Relaxed structures from a DFT study of interstitial Mn in As2Se3 (C2/m)

They can include metastable forms and reference structures, such as a clean host or a free molecule. Learned potentials proposed many of the starting structures, and made any amorphous part.

A periodic cell (As20MnSe30, charge +3, atomic moments summing to 3.8 μB), relaxed in r2SCAN+rVV10 with forces of up to 0.14 eV/Å left:
51
Lattice="-0.8078 0 9.4708 6.8407 -9.333 0.0162 6.8407 9.333 0.0162" pbc="T T T"
Se 4.989 -5.504 0.294
Se 4.968 -1.846 0.265
Se 5.013 1.805 0.268
Se 11.9 0.058 0.395
Se 5.053 5.558 0.359
As 9.58 -3.844 1.337
As 9.584 0.162 1.316
As 2.625 1.837 1.276
As 9.455 3.785 1.275
As 2.653 -1.866 1.369
Se 7.081 -7.441 2.708
Se 7.058 -3.719 2.711
Se 7.042 0.023 2.692
Se 7.031 3.726 2.672
Se 7.054 7.477 2.724
Se 10.266 1.88 3.119
Se 3.457 3.77 3.132
Se 3.389 -3.739 3.16
Se 3.42 -0.003 3.178
Se 10.34 -1.837 3.289
As 8.053 -1.846 3.924
As 8.004 1.895 4.047
As 8.04 -5.607 4.088
As 1.194 -0.003 4.086
As 7.992 5.596 4.069
As 4.605 -1.852 5.287
As 4.862 1.953 5.35
As 4.772 5.723 5.336
As 4.937 -5.617 5.402
As 11.7 -0.018 5.4
Se 2.617 1.923 6.194
Se 9.511 3.701 6.234
Se 9.385 -3.775 6.302
Se 2.423 -1.866 6.258
Se 9.445 0.108 6.293
Mn 7.745 -1.818 6.534
Se 5.735 -3.631 6.747
Se 5.728 -0.092 6.708
Se 5.792 3.772 6.714
Se 5.818 7.487 6.722
Se 5.845 -7.463 6.775
As 3.251 -3.693 8.176
As 3.259 -0.025 8.18
As 10.236 1.979 8.164
As 3.4 3.662 8.156
As 10.317 -1.841 8.395
Se 7.895 -1.842 9.082
Se 7.874 -5.582 9.212
Se 0.955 0.026 9.169
Se 7.879 1.879 9.159
Se 7.783 5.614 9.168

A periodic cell (As20MnSe30, charge +1, atomic moments summing to 3.8 μB), relaxed in r2SCAN+rVV10:
51
Lattice="-0.8078 0 9.4708 6.8407 -9.333 0.0162 6.8407 9.333 0.0162" pbc="T T T"
Se 4.973 -5.673 0.25
Se 5.17 -1.82 0.235
Se 5.129 5.596 0.227
Se 11.838 0.032 0.318
Se 5.085 1.871 0.263
As 9.456 3.802 0.914
As 2.728 1.817 1.172
As 9.602 -3.854 1.404
As 2.968 -1.865 1.442
As 9.512 -0.084 1.352
Se 7.1 7.567 2.534
Se 7.281 -3.834 2.643
Se 7.121 -7.492 2.694
Se 6.795 3.843 2.776
Se 7.13 -0.152 2.922
Se 4.051 -3.595 3.105
Se 10.411 -1.88 3.164
Se 3.506 -0.022 3.238
Se 3.539 3.717 3.222
Se 10.266 1.866 3.334
Mn 9.142 4.163 3.54
As 1.177 -0.027 3.996
As 8.139 -5.698 4.103
As 8.189 -2.041 4.121
As 7.282 5.709 4.127
As 8.214 1.424 4.506
As 4.752 -1.925 5.142
As 4.975 -5.626 5.395
As 11.625 -0.004 5.352
As 4.916 1.88 5.414
As 4.739 5.604 5.398
Se 9.301 -0.086 6.214
Se 2.644 1.863 6.243
Se 9.517 3.809 6.179
Se 2.616 -1.881 6.281
Se 9.325 -3.742 6.404
Se 5.836 -3.69 6.638
Se 5.841 0.057 6.723
Se 5.7 7.532 6.74
Se 5.774 -7.557 6.807
Se 5.793 3.812 6.77
As 3.421 -3.597 7.994
As 3.468 0.001 8.12
As 3.388 3.703 8.102
As 10.255 1.818 8.192
As 10.175 -2.026 8.274
Se 7.933 5.706 9.021
Se 7.831 1.863 9.145
Se 7.884 -5.626 9.211
Se 1.119 -0.01 9.173
Se 7.837 -1.911 9.278

A periodic cell (As20MnSe30, atomic moments summing to 4.5 μB), relaxed in r2SCAN+rVV10 with forces of up to 0.12 eV/Å left:
51
Lattice="-0.8078 0 9.4708 6.8407 -9.333 0.0162 6.8407 9.333 0.0162" pbc="T T T"
Se 4.929 -1.925 0.323
Se 4.923 1.793 0.312
Se 4.898 -5.594 0.37
Se 11.799 0.007 0.399
Se 4.974 5.545 0.361
As 9.44 -3.749 1.155
As 9.438 0.007 1.23
As 2.577 1.818 1.24
As 9.478 3.64 1.33
As 2.62 -1.916 1.372
Se 6.972 -3.806 2.748
Se 6.976 -0.042 2.706
Se 7.028 -7.438 2.788
Se 10.157 -1.923 2.95
Se 6.977 3.674 2.911
Se 7.105 7.439 2.853
Se 3.448 -3.779 3.141
Se 3.418 0.009 3.128
Se 10.196 1.783 3.141
Se 3.357 3.719 3.074
As 7.993 -1.923 4.005
As 7.993 -5.586 4.103
As 1.237 0.024 4.114
As 7.992 1.748 4.109
As 8.176 5.628 4.264
Mn 5.173 4.223 4.716
As 4.94 6.693 5.118
As 4.928 -5.648 5.517
As 4.86 -1.98 5.453
As 4.944 1.624 5.582
As 11.977 -0.093 5.667
Se 9.782 -3.657 6.139
Se 2.55 -1.912 6.184
Se 9.459 3.65 6.242
Se 9.642 -0.043 6.301
Se 2.638 1.827 6.274
Se 5.793 -3.766 6.834
Se 5.788 -0.26 6.94
Se 5.95 3.383 6.91
Se 5.898 -7.279 7.019
Se 6.08 7.576 7.15
As 3.411 3.679 8.117
As 3.215 -3.782 8.194
As 10.249 -1.907 8.19
As 3.247 -0.052 8.234
As 10.207 1.811 8.169
Se 7.853 -5.65 9.007
Se 7.877 -1.91 8.989
Se 7.82 1.825 9.095
Se 0.911 -0.031 9.19
Se 7.778 5.565 9.191

A periodic cell (As20MnSe30, charge -3, atomic moments summing to 2.4 μB), relaxed in r2SCAN+rVV10 with forces of up to 0.10 eV/Å left:
51
Lattice="-0.8078 0 9.4708 6.8407 -9.333 0.0162 6.8407 9.333 0.0162" pbc="T T T"
Se 5.088 1.909 0.276
Se 5.04 -1.847 0.431
Se 11.885 0.082 0.447
Se 5.153 5.674 0.486
Se 4.955 -5.53 0.58
As 9.482 0.007 1.198
As 2.829 1.899 1.273
As 9.695 -3.736 1.402
As 2.59 -1.748 1.434
As 9.418 3.748 1.504
Se 6.897 -0.049 2.332
Se 7.018 7.873 2.512
Se 7.035 -3.847 2.565
Se 7.122 -7.307 2.724
Se 6.874 3.812 2.676
Se 10.161 -1.77 3.192
Se 3.445 0.084 3.218
Se 10.247 1.786 3.195
Se 3.526 3.829 3.235
Se 3.235 -3.761 3.306
As 7.846 -1.723 3.85
As 8.057 -5.471 4.044
As 1.127 0.103 3.995
As 7.792 5.432 4.133
As 8.282 0.875 4.271
Mn 7.584 3.089 4.924
As 5.476 1.908 5.324
As 4.788 -5.572 5.376
As 4.898 -1.865 5.434
As 4.937 5.889 5.406
As 11.89 0.111 5.609
Se 9.546 -3.602 6.296
Se 2.657 -1.828 6.308
Se 2.56 1.876 6.413
Se 9.431 3.717 6.427
Se 9.665 0.056 6.522
Se 5.841 -3.785 6.688
Se 5.95 3.853 6.662
Se 5.888 -7.257 6.82
Se 5.975 -0.131 6.763
Se 6.002 7.537 6.866
As 3.243 3.632 7.949
As 3.377 0.084 8.043
As 10.229 1.941 8.286
As 10.386 -1.9 8.384
As 3.38 -3.617 8.452
Se 8.012 -1.897 9.091
Se 7.879 1.921 9.098
Se 7.957 -5.527 9.152
Se 1.109 0.061 9.157
Se 7.869 5.691 9.28

A periodic cell (As20MnSe30, atomic moments summing to 4.5 μB), relaxed in r2SCAN+rVV10 with forces of up to 0.10 eV/Å left:
51
Lattice="-0.8078 0 9.4708 6.8407 -9.333 0.0162 6.8407 9.333 0.0162" pbc="T T T"
Se 5.048 -5.616 0.246
Se 5.095 -1.802 0.249
Se 5.138 5.59 0.165
Se 5.059 1.832 0.292
Se 11.916 0.052 0.369
As 9.512 3.779 0.974
As 2.718 1.829 1.161
As 9.596 -0.063 1.296
As 9.615 -3.842 1.392
As 2.929 -1.895 1.469
Se 6.971 7.616 2.575
Se 7.313 -3.841 2.671
Se 6.889 3.836 2.678
Se 7.096 -7.44 2.786
Se 7.149 -0.188 2.937
Se 4.059 -3.562 3.032
Se 10.464 -1.875 3.221
Se 3.615 3.704 3.201
Se 3.458 -0.037 3.263
Se 10.305 1.828 3.357
Mn 9.201 4.121 3.651
As 1.14 -0.009 4.025
As 8.245 -5.68 4.147
As 8.225 -2.058 4.144
As 7.205 5.726 4.111
As 8.208 1.407 4.475
As 4.667 -1.903 5.153
As 4.889 5.608 5.172
As 11.598 -0.02 5.289
As 4.945 -5.636 5.442
As 4.917 1.869 5.373
Se 9.304 -0.058 6.208
Se 2.633 1.885 6.192
Se 9.486 3.79 6.247
Se 2.537 -1.885 6.292
Se 9.168 -3.755 6.547
Se 5.774 -3.667 6.651
Se 5.809 0.05 6.728
Se 5.787 3.81 6.681
Se 5.682 7.486 6.652
Se 5.805 -7.551 6.789
As 3.367 -3.615 7.976
As 3.363 3.784 8.006
As 10.142 -2.134 8.124
As 3.442 0.033 8.158
As 10.365 1.809 8.282
Se 7.901 5.645 9.072
Se 7.896 -5.606 9.243
Se 1.08 0.041 9.156
Se 7.88 1.83 9.181
Se 7.862 -1.884 9.312

A periodic cell (As20MnSe30, charge +3, atomic moments summing to 3.8 μB), relaxed in r2SCAN+rVV10 with forces of up to 0.17 eV/Å left:
51
Lattice="-0.8078 0 9.4708 6.8407 -9.333 0.0162 6.8407 9.333 0.0162" pbc="T T T"
Se 4.954 -5.632 0.348
Se 5.119 -1.865 0.325
Se 11.812 0.057 0.321
Se 5.072 1.894 0.314
Se 5.047 5.643 0.307
As 9.375 -3.791 1.079
As 2.811 -1.866 1.307
As 2.736 1.801 1.274
As 9.465 3.821 1.344
As 9.478 0.125 1.353
Se 7.09 -7.423 2.686
Se 7.114 -3.783 2.678
Se 7.153 7.512 2.729
Se 7.154 -0.088 2.948
Se 7.038 3.986 2.855
Mn 5.14 5.652 2.903
Se 3.564 -3.702 3.159
Se 10.391 -1.779 3.194
Se 10.342 1.84 3.208
Se 3.483 3.679 3.192
Se 3.422 0.058 3.264
As 8.046 -5.592 4.072
As 8.148 -2.05 4.131
As 1.153 0.088 4.072
As 8.198 5.678 4.165
As 8.298 1.549 4.429
As 4.869 -5.556 5.418
As 4.903 -1.839 5.414
As 11.715 0.059 5.381
As 4.91 1.871 5.362
As 4.88 5.641 5.562
Se 9.376 -0.014 6.184
Se 9.453 -3.746 6.254
Se 2.674 -1.82 6.335
Se 2.675 1.858 6.33
Se 9.451 3.798 6.275
Se 5.755 -7.458 6.808
Se 5.842 -3.719 6.777
Se 5.898 0.039 6.753
Se 5.858 3.733 6.791
Se 5.804 7.572 6.786
As 3.38 -3.684 8.133
As 3.358 3.601 8.067
As 3.469 -0.016 8.204
As 10.146 1.971 8.202
As 10.189 -1.822 8.337
Se 7.849 -5.654 9.083
Se 7.824 -1.844 9.144
Se 1.109 -0.005 9.139
Se 7.789 1.94 9.237
Se 7.895 5.673 9.196

A periodic cell (As20MnSe30, charge +2, atomic moments summing to 4.6 μB), relaxed in r2SCAN+rVV10 with forces of up to 0.15 eV/Å left:
51
Lattice="-0.8078 0 9.4708 6.8407 -9.333 0.0162 6.8407 9.333 0.0162" pbc="T T T"
Se 5.007 -5.642 0.306
Se 11.833 -0.004 0.326
Se 5 5.634 0.314
Se 5.053 -1.898 0.39
Se 5.049 1.892 0.397
As 9.486 -3.715 1.32
As 2.709 -1.962 1.349
As 9.493 3.707 1.322
As 9.507 -0.008 1.387
As 2.711 1.961 1.354
Se 7.044 -7.423 2.668
Se 7.055 -3.74 2.706
Se 7.05 -0.005 2.724
Se 7.065 3.732 2.713
Se 7.05 7.412 2.669
Se 3.453 -3.743 3.188
Se 10.255 -1.881 3.235
Se 3.43 0.001 3.214
Se 10.263 1.862 3.24
Se 3.441 3.738 3.182
As 1.154 -0.004 3.893
As 8.027 -5.589 4.085
As 8.005 -1.87 4.085
As 8.012 1.858 4.091
As 8.04 5.58 4.092
As 11.442 -0.004 5.324
As 4.82 -5.547 5.357
As 4.823 -1.816 5.411
As 4.83 1.815 5.417
As 4.844 5.546 5.374
Se 9.46 -3.763 6.284
Se 2.562 -1.961 6.264
Se 9.272 -0.007 6.328
Se 2.564 1.959 6.264
Se 9.444 3.754 6.283
Mn 0.913 0 6.579
Se 5.736 -7.546 6.715
Se 5.804 -3.711 6.726
Se 5.813 3.703 6.74
Se 5.74 7.536 6.728
Se 5.798 -0.002 6.798
As 3.357 -3.819 8.182
As 10.12 -1.84 8.213
As 10.124 1.826 8.215
As 3.355 3.812 8.184
As 3.471 -0.004 8.43
Se 7.87 -5.582 9.186
Se 7.817 -1.866 9.202
Se 1.017 -0.007 9.191
Se 7.82 1.858 9.208
Se 7.87 5.571 9.194

A periodic cell (As20MnSe30, charge +1, atomic moments summing to 3.8 μB), relaxed in r2SCAN+rVV10 with forces of up to 0.15 eV/Å left:
51
Lattice="-0.8078 0 9.4708 6.8407 -9.333 0.0162 6.8407 9.333 0.0162" pbc="T T T"
Se 4.933 5.551 0.221
Se 11.765 -0.054 0.317
Se 5.001 1.902 0.31
Se 5.054 -5.679 0.365
Se 5.083 -1.853 0.363
As 9.483 -3.726 1.305
As 2.733 -1.939 1.326
As 2.683 1.879 1.337
As 9.596 3.68 1.331
As 9.44 0.001 1.374
Mn 0.041 -0.225 1.806
Se 6.885 6.754 2.299
Se 6.998 -7.299 2.819
Se 7.044 0.027 2.753
Se 7.096 3.624 2.825
Se 7.129 -3.694 2.874
Se 10.291 -1.86 3.179
Se 10.302 1.818 3.231
Se 3.565 3.764 3.217
Se 3.462 -3.785 3.317
Se 3.31 -0.003 3.311
As 8.078 -1.796 4.127
As 1.034 0.165 4.057
As 8.008 5.553 4.09
As 8.057 1.81 4.159
As 8.312 -5.348 4.346
As 4.765 -1.955 5.315
As 4.862 -5.643 5.374
As 4.712 1.861 5.351
As 4.847 5.577 5.386
As 11.643 -0.023 5.467
Se 9.355 -3.738 6.184
Se 9.405 0.014 6.315
Se 2.515 1.821 6.309
Se 2.625 -1.935 6.38
Se 9.463 3.76 6.36
Se 5.889 -3.762 6.629
Se 5.781 -7.492 6.808
Se 5.675 -0.012 6.793
Se 5.722 3.729 6.751
Se 5.727 7.401 6.822
As 10.15 1.965 8.108
As 3.236 3.644 8.112
As 3.436 -3.727 8.158
As 10.151 -1.906 8.233
As 3.493 -0.056 8.183
Se 8.006 5.587 9.13
Se 7.787 -5.668 9.203
Se 7.789 -1.882 9.24
Se 7.846 1.91 9.2
Se 0.94 -0.062 9.309

A periodic cell (As20MnSe30, charge +1, atomic moments summing to 3.8 μB), relaxed in r2SCAN+rVV10 with forces of up to 0.13 eV/Å left:
51
Lattice="-0.8078 0 9.4708 6.8407 -9.333 0.0162 6.8407 9.333 0.0162" pbc="T T T"
Se 11.819 0.056 0.343
Se 5.01 5.669 0.347
Se 4.81 -5.611 0.425
Se 4.92 -1.885 0.368
Se 5.016 1.885 0.371
As 2.623 1.868 1.153
As 9.473 -3.693 1.284
As 2.53 -1.892 1.281
As 9.399 3.74 1.334
As 9.473 -0.003 1.405
Se 7.026 -7.433 2.733
Se 7.054 -3.772 2.742
Se 7.128 -0.055 2.799
Se 7.012 7.54 2.833
Se 3.409 -0.018 2.95
Se 3.342 -3.691 3.096
Se 6.903 3.697 3.128
Se 3.394 3.767 3.071
Se 10.294 -1.889 3.171
Se 10.259 1.911 3.155
As 1.262 0.067 4.027
As 8.019 -5.616 4.073
As 8.091 -1.921 4.122
As 8.15 1.785 4.273
As 8.071 5.681 4.254
Mn 5.041 3.175 4.85
As 5.032 0.67 5.074
As 4.898 -5.606 5.49
As 11.758 0.084 5.499
As 5.019 5.828 5.615
As 5.121 -2.017 5.684
Se 3.18 1.901 5.983
Se 9.42 3.774 6.208
Se 9.56 -3.701 6.324
Se 2.768 -1.875 6.278
Se 9.467 0.001 6.266
Se 5.805 -7.423 6.865
Se 5.866 -3.978 7.048
Se 6.003 4.079 6.961
Se 5.863 7.719 6.973
Se 6.061 -0.303 7.148
As 3.226 -3.738 8.162
As 10.146 -1.816 8.233
As 3.522 3.836 8.191
As 3.464 -0.018 8.276
As 10.06 1.826 8.255
Se 1.051 0.074 8.988
Se 7.926 -5.563 9.056
Se 7.752 5.63 9.11
Se 7.803 -1.864 9.185
Se 7.759 1.816 9.181

A periodic cell (As20MnSe30, atomic moments summing to 4.5 μB), relaxed in r2SCAN+rVV10 with forces of up to 0.13 eV/Å left:
51
Lattice="-0.8078 0 9.4708 6.8407 -9.333 0.0162 6.8407 9.333 0.0162" pbc="T T T"
Se 5.086 -5.616 0.316
Se 11.927 0.003 0.338
Se 5.067 5.562 0.413
Se 4.99 -1.907 0.487
Se 4.953 1.813 0.557
As 9.65 -0.022 1.313
As 2.576 1.854 1.333
As 9.602 3.69 1.3
As 9.535 -3.757 1.353
As 2.56 -1.923 1.357
Se 6.748 -7.283 2.385
Se 6.979 -3.499 2.463
Se 7.049 3.479 2.581
Se 6.888 7.125 2.573
Se 7.068 -0.023 2.687
Se 3.358 -3.766 3.226
Se 3.213 3.701 3.221
Se 10.257 -1.937 3.304
Se 10.293 1.834 3.316
Se 2.967 0.065 3.447
As 7.71 -5.607 3.855
As 7.89 5.374 3.925
As 7.943 -1.895 4.001
As 7.991 1.77 4.067
As 0.987 1.178 4.436
Mn 0.95 -1.32 4.691
As 11.557 0.023 5.278
As 4.758 -5.565 5.392
As 4.851 -1.84 5.435
As 4.875 5.488 5.387
As 4.819 1.803 5.494
Se 9.524 -3.802 6.408
Se 2.646 -1.879 6.434
Se 9.434 -0.054 6.377
Se 9.411 3.748 6.374
Se 5.921 7.435 6.544
Se 2.673 1.834 6.576
Se 5.735 -7.468 6.692
Se 5.808 -3.7 6.749
Se 5.86 -0.055 6.774
Se 5.875 3.688 6.783
As 10.227 1.834 8.13
As 10.267 -1.936 8.186
As 3.424 -3.763 8.261
As 3.438 3.745 8.281
As 3.394 -0.007 8.374
Se 7.911 -5.583 9.142
Se 8.003 -1.862 9.128
Se 1.011 -0.046 9.143
Se 7.916 1.806 9.207
Se 7.906 5.542 9.202

A periodic cell (As20MnSe30, charge -1, atomic moments summing to 3.7 μB), relaxed in r2SCAN+rVV10 with forces of up to 0.28 eV/Å left:
51
Lattice="-0.8078 0 9.4708 6.8407 -9.333 0.0162 6.8407 9.333 0.0162" pbc="T T T"
Se 5.057 -1.826 0.216
Se 5.1 -5.589 0.346
Se 11.968 0.062 0.274
Se 5.042 5.533 0.284
Se 5.026 1.895 0.358
As 9.565 3.661 1.249
As 9.626 0.024 1.259
As 2.664 1.905 1.318
As 9.578 -3.642 1.352
As 2.733 -1.894 1.419
Se 7.036 -3.72 2.604
Se 7.026 0.086 2.551
Se 10.781 -1.884 2.692
Se 7.132 -7.459 2.812
Se 7.156 3.764 2.79
Se 7.283 7.458 2.814
Se 3.617 -3.729 3.201
Se 3.568 0.046 3.206
Se 10.321 1.782 3.193
Se 3.462 3.841 3.193
As 8.085 1.859 4.033
As 8.086 -5.566 4.085
As 7.234 -1.8 4.068
As 1.379 0.052 4.174
As 8.27 5.569 4.174
Mn 9.605 -1.764 4.731
As 4.808 -1.812 5.234
As 4.809 1.884 5.342
As 4.985 -5.586 5.43
As 11.657 -0.433 5.381
As 5.003 5.539 5.553
Se 2.55 1.894 6.163
Se 9.524 3.753 6.194
Se 9.508 -3.729 6.276
Se 9.497 0.034 6.378
Se 2.4 -1.85 6.456
Se 5.802 -3.564 6.66
Se 5.75 0.018 6.656
Se 5.859 3.597 6.835
Se 5.929 -7.169 6.931
Se 5.871 7.358 6.928
As 3.302 -3.613 8.057
As 3.257 -0.087 8.138
As 10.21 -1.885 8.218
As 10.524 2.006 8.221
As 3.383 3.635 8.308
Se 7.884 -1.849 9.109
Se 7.936 1.955 9.149
Se 7.868 -5.686 9.191
Se 7.883 5.611 9.248
Se 0.995 -0.008 9.26

A periodic cell (As20MnSe30, charge -3, atomic moments summing to 2.2 μB), relaxed in r2SCAN+rVV10 with forces of up to 0.10 eV/Å left:
51
Lattice="-0.8078 0 9.4708 6.8407 -9.333 0.0162 6.8407 9.333 0.0162" pbc="T T T"
Se 12.204 0.062 0.035
Se 5.001 -5.687 0.24
Se 5.032 -1.971 0.239
Se 5.062 1.971 0.23
Se 5.121 5.738 0.319
As 2.779 -1.905 1.275
As 2.804 1.961 1.286
As 9.65 -3.598 1.355
As 9.51 3.557 1.355
As 9.84 -0.005 1.551
Se 6.655 -0.278 2.427
Se 7.12 -3.879 2.71
Se 7.129 7.528 2.748
Se 7.197 -7.448 2.772
Se 7.049 3.769 2.78
Se 10.338 -1.748 3.245
Se 10.379 1.854 3.164
Se 3.615 3.763 3.212
Se 3.514 -3.729 3.261
Se 3.578 0.024 3.279
Mn 8.609 0.103 3.704
As 8.203 -5.574 4.13
As 7.095 -1.802 4.13
As 1.311 0.036 4.096
As 8.098 5.673 4.091
As 7.463 2.109 4.498
As 5.067 1.877 5.174
As 4.63 -1.851 5.32
As 4.739 5.622 5.311
As 4.674 -5.541 5.356
As 11.742 0.03 5.37
Se 9.442 -0.011 6.102
Se 9.341 -3.683 6.232
Se 9.301 3.775 6.284
Se 2.394 -1.819 6.397
Se 2.32 1.876 6.499
Se 5.777 -0.002 6.621
Se 5.675 -7.371 6.747
Se 5.692 -3.668 6.715
Se 5.695 3.811 6.7
Se 5.806 7.461 6.674
As 3.192 3.675 7.931
As 3.242 -3.728 8.12
As 3.318 0.113 8.073
As 10.201 1.863 8.17
As 10.323 -1.843 8.292
Se 1.109 0.018 9.243
Se 7.811 5.666 9.231
Se 7.857 -5.547 9.296
Se 7.97 -1.846 9.267
Se 7.839 1.848 9.284

A periodic cell (As20MnSe30, charge +1, atomic moments summing to 3.8 μB), relaxed in r2SCAN+rVV10 with forces of up to 0.14 eV/Å left:
51
Lattice="-0.8078 0 9.4708 6.8407 -9.333 0.0162 6.8407 9.333 0.0162" pbc="T T T"
Se 5.066 -1.867 0.228
Se 11.87 0.081 0.237
Se 5.009 5.535 0.224
Se 4.972 -5.571 0.267
Se 4.974 1.838 0.281
As 9.665 -4.093 1.237
As 9.693 0.368 1.237
As 2.605 1.761 1.235
As 9.439 3.834 1.238
As 2.718 -1.869 1.403
Mn 8.688 -1.854 2.245
Se 7.051 -7.488 2.73
Se 7.068 3.76 2.749
Se 7.221 7.465 2.65
Se 6.929 -3.69 2.907
Se 6.931 -0.032 2.942
Se 3.477 -3.742 3.182
Se 3.465 0.019 3.188
Se 10.281 1.888 3.174
Se 3.416 3.717 3.159
Se 10.891 -1.894 3.316
As 7.998 -5.605 4.089
As 1.226 0.013 4.07
As 8.036 1.896 4.117
As 8.088 5.598 4.095
As 7.765 -1.828 4.553
As 11.473 -0.184 5.116
As 4.664 5.687 5.179
As 4.935 -5.572 5.488
As 4.82 -1.862 5.468
As 4.921 1.841 5.489
Se 9.316 -3.705 6.237
Se 9.3 -0.057 6.182
Se 2.628 1.871 6.217
Se 9.476 3.736 6.215
Se 2.534 -1.859 6.305
Se 5.699 7.448 6.533
Se 5.752 -7.353 6.913
Se 5.75 -3.684 6.885
Se 5.752 -0.03 6.891
Se 5.741 3.64 6.91
As 9.987 -1.886 8.111
As 10.346 1.991 8.076
As 3.457 3.609 8.065
As 3.309 -3.67 8.152
As 3.307 -0.057 8.165
Se 7.74 -1.87 9.099
Se 7.79 -5.666 9.206
Se 0.939 -0.054 9.192
Se 7.791 1.925 9.22
Se 7.778 5.656 9.207

A periodic cell (As20MnSe30, charge -1, atomic moments summing to 3.8 μB), relaxed in r2SCAN+rVV10 with forces of up to 0.13 eV/Å left:
51
Lattice="-0.8078 0 9.4708 6.8407 -9.333 0.0162 6.8407 9.333 0.0162" pbc="T T T"
Se 5.099 -1.926 0.084
Se 4.964 -5.636 0.175
Se 11.874 0.063 0.227
Se 5.039 1.805 0.263
Se 4.97 5.469 0.291
As 2.712 1.864 1.239
As 9.494 3.705 1.318
As 9.601 -3.685 1.381
As 2.745 -1.959 1.42
As 9.601 -0.071 1.372
Se 6.872 -3.8 2.62
Se 7.11 -7.559 2.739
Se 7.175 -0.127 2.735
Se 10.831 -1.864 2.767
Se 7.139 3.641 2.822
Se 7.335 7.481 2.752
Se 3.585 -3.799 3.186
Se 3.642 -0.012 3.287
Se 10.382 1.793 3.283
Se 3.297 3.969 3.371
As 7.825 -5.634 4.043
As 8.156 1.773 4.147
As 7.413 -2.063 4.227
As 1.421 -0.015 4.203
As 8.134 5.515 4.204
Mn 9.847 -2.825 4.74
As 5.442 5.757 5.245
As 4.593 -5.624 5.256
As 4.721 -1.819 5.271
As 4.699 1.922 5.327
As 11.865 -0.004 5.443
Se 9.553 -0.273 6.104
Se 2.472 1.903 6.191
Se 9.213 3.707 6.187
Se 2.429 -1.839 6.271
Se 5.743 -7.413 6.734
Se 5.519 -3.785 6.721
Se 8.867 -3.772 6.722
Se 5.717 0.055 6.652
Se 5.678 3.822 6.74
Se 5.981 7.497 6.849
As 3.27 -3.681 8.04
As 10.094 -1.952 8.106
As 3.255 3.766 8.103
As 3.359 -0.008 8.155
As 10.14 1.831 8.235
Se 7.885 -1.774 9.182
Se 7.814 1.891 9.212
Se 7.822 -5.698 9.264
Se 1.05 -0.001 9.282
Se 7.756 5.622 9.39

A periodic cell (As20MnSe30, charge -3, atomic moments summing to 2.5 μB), relaxed in r2SCAN+rVV10 with forces of up to 0.13 eV/Å left:
51
Lattice="-0.8078 0 9.4708 6.8407 -9.333 0.0162 6.8407 9.333 0.0162" pbc="T T T"
Se 5.112 -1.926 0.138
Se 4.98 -5.639 0.25
Se 11.913 0.106 0.302
Se 5.039 1.799 0.298
Se 5.057 5.499 0.272
As 2.555 1.819 1.244
As 9.663 -3.638 1.295
As 9.508 3.74 1.262
As 9.632 -0.063 1.42
As 2.76 -1.977 1.512
Se 6.891 -3.773 2.536
Se 7.065 -7.62 2.614
Se 7.275 7.392 2.68
Se 7.145 -0.125 2.765
Se 7.094 3.633 2.803
Se 10.764 -1.869 2.886
Se 3.517 -3.792 3.151
Se 3.491 -0.004 3.284
Se 10.335 1.811 3.303
Se 3.44 3.873 3.284
As 1.197 0.099 4.036
As 8.057 -5.209 4.138
As 8.102 1.801 4.14
As 7.447 -2.097 4.18
As 7.982 5.531 4.153
Mn 9.724 -3.238 4.604
As 5.345 5.742 5.211
As 4.805 -1.843 5.333
As 4.669 -5.658 5.358
As 11.728 0.023 5.443
As 4.795 1.9 5.403
Se 9.458 -0.174 6.228
Se 2.549 1.891 6.218
Se 9.264 3.695 6.203
Se 2.48 -1.856 6.324
Se 5.752 -7.424 6.727
Se 5.593 -3.79 6.713
Se 5.775 -0.029 6.676
Se 5.716 3.815 6.695
Se 8.957 -3.707 6.799
Se 5.892 7.494 6.768
As 3.263 -3.627 8.009
As 10.176 -1.91 8.088
As 3.305 3.71 8.138
As 3.385 -0.007 8.223
As 10.151 1.846 8.271
Se 7.826 -5.684 9.238
Se 7.927 -1.783 9.216
Se 1.035 0.001 9.217
Se 7.822 1.863 9.212
Se 7.786 5.617 9.317

A periodic cell (As20MnSe30, atomic moments summing to 4.4 μB), relaxed in r2SCAN+rVV10:
51
Lattice="-0.8078 0 9.4708 6.8407 -9.333 0.0162 6.8407 9.333 0.0162" pbc="T T T"
Se 4.972 -5.613 0.189
Se 5.068 -1.902 0.159
Se 11.856 0.081 0.256
Se 5.025 1.812 0.263
Se 4.984 5.495 0.278
As 2.69 1.849 1.225
As 9.572 -3.69 1.303
As 9.507 3.727 1.317
As 2.75 -1.952 1.419
As 9.585 -0.049 1.351
Se 6.925 -3.766 2.571
Se 7.077 -7.561 2.72
Se 7.179 -0.123 2.726
Se 10.825 -1.839 2.796
Se 7.133 3.671 2.829
Se 7.279 7.456 2.764
Se 3.61 -3.782 3.125
Se 3.593 -0.012 3.269
Se 10.359 1.803 3.293
Se 3.274 3.932 3.363
As 7.805 -5.649 4.034
As 7.556 -2.05 4.141
As 1.372 -0.021 4.181
As 8.14 1.815 4.173
As 8.182 5.531 4.191
Mn 9.955 -3.064 4.66
As 4.642 -5.628 5.32
As 4.691 -1.836 5.312
As 4.716 1.903 5.334
As 5.52 5.714 5.285
As 11.738 0.004 5.411
Se 9.47 -0.172 6.205
Se 2.492 1.898 6.209
Se 9.243 3.717 6.215
Se 2.438 -1.843 6.274
Se 5.729 -7.434 6.74
Se 5.571 -3.756 6.744
Se 8.936 -3.755 6.7
Se 5.704 0.031 6.684
Se 5.709 3.796 6.779
Se 5.892 7.516 6.862
As 3.293 -3.703 8.098
As 10.101 -1.929 8.094
As 3.283 3.769 8.102
As 3.34 0 8.161
As 10.124 1.825 8.206
Se 7.826 -5.663 9.244
Se 7.861 -1.794 9.19
Se 1.017 0.021 9.249
Se 7.81 1.85 9.219
Se 7.783 5.607 9.348
